- VMo$_{2}$HfN$_{4}$ in Cm: r2SCAN volume 10 Å^3/atom
- La$_{3}$MgN in Pmmm, -1% biaxial strain parallel to (010): r2SCAN+SOC volume 28 Å^3/atom
- Ir$_{4}$CrV$_{3}$Mn$_{8}$ in Pm$\bar{3}$m: r2SCAN (remark: doubtful) volume 14 Å^3/atom
- C$_{8}$O$_{4}$Se$_{2}$ in Pnnm, at a pressure of 2 GPa: rVV10 volume 13 Å^3/atom; vs measured: C8O4Se2 (Pnnm) at ambient pressure: volume = 15.39 Å³/atom (diffraction)
- Ti4AuAsN2 in P-6m2: PBEsol volume 13 Å^3/atom
- In3PAsSb in Pm: r2SCAN volume 30 Å^3/atom
- Ti2NiZn5 in I4/mmm, -1% biaxial strain in the (110) plane: PET-OMat-S (machine-learned potential) volume 14 Å^3/atom
- ε-iron monosilicide in P2$_{1}$3, -4.5% biaxial strain parallel to (110): PET-MAD-S 1.6 (machine-learned potential) volume 10 Å^3/atom
- BiAuCa in P6$_{3}$mc, -1.5% biaxial strain parallel to (0001): PET-MAD-S 1.6 (machine-learned potential) volume 26 Å^3/atom; vs measured: unstrained BiAuCa (F-43m): volume = 26.80 Å³/atom (diffraction)
- CdPdSr$_{2}$ in P4/mmm: HSE06 volume 30 Å^3/atom
- K3OsS4 in I4/mmm: MACE-MPA-0 (machine-learned potential) (remark: doubtful: it relaxed to a cell whose proportions differ from the given one's by over 8%) volume 32 Å^3/atom
- LiSnNO in Pmmn: r2SCAN volume 11 Å^3/atom